First-principles data

orthorhombic HfRhP (space group Pnma, #62) (biaxial ε∥ = +3%, (001) plane) was studied in r2SCAN, where its volume per atom equals 15.5 A^3/atom.

rhombohedral Cs₄CdAs₂ (space group R3̄m, #166) was studied in vdW-DF3-opt2, where its volume per atom equals 46.8 A^3/atom.

Within PBE, hexagonal BaCo₆Ni₃As₅ (space group P6₃/mmc, #194) is found to have a volume per atom of 14.7 A^3/atom.

Within LDA, Au2Pb (space group Fd-3m) (-0.5% biaxial strain in the (001) plane) is found to have a volume per atom of 20.5 A^3/atom. When unstrained Au2Pb (Fd-3m) is measured, the volume is 20.75 Å³/atom (diffraction).

Within PBEsol, Mg2Al (space group Pnma) is found to have a volume per atom of 20.4 A^3/atom.

Within LDA, tetragonal lead dioxide (PbO₂) (space group I4₁/amd, #141) is found to have a volume per atom of 16.4 A^3/atom. As measured, PbO2 (P42/mnm) has a volume of 13.87 Å³/atom (diffraction).

tetragonal Ba₂InSbO₆ (space group P4/mmm, #123) was studied in MACE-MPA-0 (machine-learned potential), where its volume per atom equals 15.1 A^3/atom.

La2YBiTe2 (space group Imm2) (+1.2% uniaxial strain along [001]) was studied in HSE06, where its volume per atom equals 33.1 A^3/atom.

tetragonal IrCu₂Ni (space group I4/mmm, #139) was studied in r2SCAN, where its volume per atom equals 12.1 A^3/atom.

Within r2SCAN, rhombohedral indium nitride (InN) (space group R3m, #160) is found to have a volume per atom of 15.7 A^3/atom. Experiment gives InN (P63mc) a volume of 15.39 Å³/atom (diffraction).

Within r2SCAN-L, rhombohedral LaNbP₂ (space group R3̄m, #166) is found to have a volume per atom of 20.7 A^3/atom.

Within PBEsol, K2NbCl2Br4 (space group C2/m) is found to have a volume per atom of 29.1 A^3/atom.

Within SevenNet-l3i5 (machine-learned potential), tetragonal Cr₂Co₃ (space group I4/mmm, #139) is found to have a volume per atom of 10.7 A^3/atom.

cubic CaIn₅O₈ (space group F4̄3m, #216) was studied in PBEsol, where its volume per atom equals 14.3 A^3/atom.

Within PET-MAD-S 1.6 (machine-learned potential), rhombohedral sulfur trioxide (SO₃) (space group R3̄c, #167) is found to have a volume per atom of 7.6 A^3/atom. When SO3 (Pna21) is measured, the volume is 14.34 Å³/atom (diffraction).

Within HSE06, hexagonal Ti₆Sn₂As (space group P6̄2m, #189) is found to have a volume per atom of 17.7 A^3/atom.

hexagonal BaHgGe (space group P6₃/mmc, #194) was studied in r2SCAN, where its volume per atom equals 30.4 A^3/atom.

Within r2SCAN, trigonal MgCeNi₂P₂ (space group P3̄m1, #164) is found to have a volume per atom of 15.6 A^3/atom.

trigonal Co₂NiAg₃ (space group P3m1, #156) was studied in PBEsol, where its volume per atom equals 13.7 A^3/atom.

Within PET-OMat-S (machine-learned potential), Ni2SSe (space group P42/mcm) is found to have a volume per atom of 17.3 A^3/atom.

monoclinic Sc₆SiC₂I₆ (space group C2/m, #12) was studied in r2SCAN+D3(BJ), where its volume per atom equals 24.8 A^3/atom.

Within SevenNet-0 (machine-learned potential), rhombohedral Ca₂OsBiO₆ (space group R3̄, #148) (biaxial ε∥ = -2%, (0001) plane) is found to have a volume per atom of 13.9 A^3/atom.

cubic barium hexafluorostannate (BaSnF₆) (space group Fm3̄m, #225) (biaxial ε∥ = +0.8%, (111) plane) was studied in PBEsol, where its volume per atom equals 23.5 A^3/atom.

Within WC, WGaI6 (space group F-43m) is found to have a volume per atom of 39.4 A^3/atom.